Computed values

Calculations on the (0001) surface of beta-Si3N4 (P63/m) (7.3 Å film) with HSEsol yield a calculated E<sub>g</sub>^dir of 3.148 eV. In the lab, bulk Si3N4 (cubic spinel, Fd-3m) shows a band gap of 4.8 eV (powder, soft X-ray absorption and emission spectroscopy).
Calculations on a (100) slab of LaIrSi<sub>3</sub> (No. 107) (thickness t = 8.5 Å) with DFT (r2SCAN) yield a DOS near E<sub>F</sub> (about ±0.2 eV) of 0.442 states/eV per atom.